DFT results

Compound; Symmetry; System; Method; Mean atomic volume [Å^3/atom]; observed
Ga3NO3; R-3m; +1% uniaxial strain along [11-20]; GFN1-xTB (tight binding); 11.4; -
tetragonal CaHf2Pb2; P4/nmm; -; PBEsol; 27.4; -
orthorhombic SiS2; -; -; PET-OMAD-S+D3(BJ) (machine-learned potential); 22.2; volume = 24.96 Å³/atom (diffraction)
monoclinic TiSi2O6; C2; +1.6% (001) biaxial strain; rigid-ion Morse (force field); 14.8; -
hexagonal NaLiTe2; P63/mmc; -0.75% (0001) biaxial strain; PBEsol; 27.1; -
rhombohedral Bi3SbTe6; R3m; -1.6% (0001) biaxial strain; PBE+D3(BJ); 32.6; -
monoclinic Zn2Ge2AsP3; C2; external pressure of 3 GPa; MACE-MPA-0 (machine-learned potential); 20.4; -
tetragonal YBi2O4Cl; P4/mmm; -; MACE-MPA-0 (machine-learned potential); 17.4; volume = 16.46 Å³/atom (diffraction)
L12 Fe3Ga; Pm-3m; alternating spin-up and spin-down (111) planes; PBE; 12.0; Fe3Ga (Pm-3m): volume = 12.67 Å³/atom (diffraction)
orthorhombic Ba2SrTi3O9; Cmmm; external pressure of 4 GPa; rigid-ion Morse (force field); 12.3; -
tetragonal RhNbO4; I41md; -; PET-MAD-S 1.6 (machine-learned potential); 11.2; -
hexagonal NbSiC2; P63mc; -; SevenNet-l3i5 (machine-learned potential); 12.4; -
orthorhombic KCu2TaSe4; Ama2; -1% (010) biaxial strain; PET-MAD-S 1.6 (machine-learned potential); 25.9; unstrained KCu2TaSe4 (Ama2): volume = 25.52 Å³/atom (diffraction)
HfZr3S8; P4/mmm; at 5 GPa; PET-OMat-S (machine-learned potential); 19.6; -
trigonal TaWCN; P3m1; -; LDA; 10.4; -
trigonal Ag2PbSnS5; P3m1; -; vdW-DF-cx; 20.8; -